compound  space group  case  method  calculated band-gap energy [eV]  experiment
MgZn3O4  R3m  (11-20) surface, 6.5 Å film  PBEsol  1.7  MgZn3O4 (alloy, P63mc): band gap = 3.83 eV (film, optical absorption)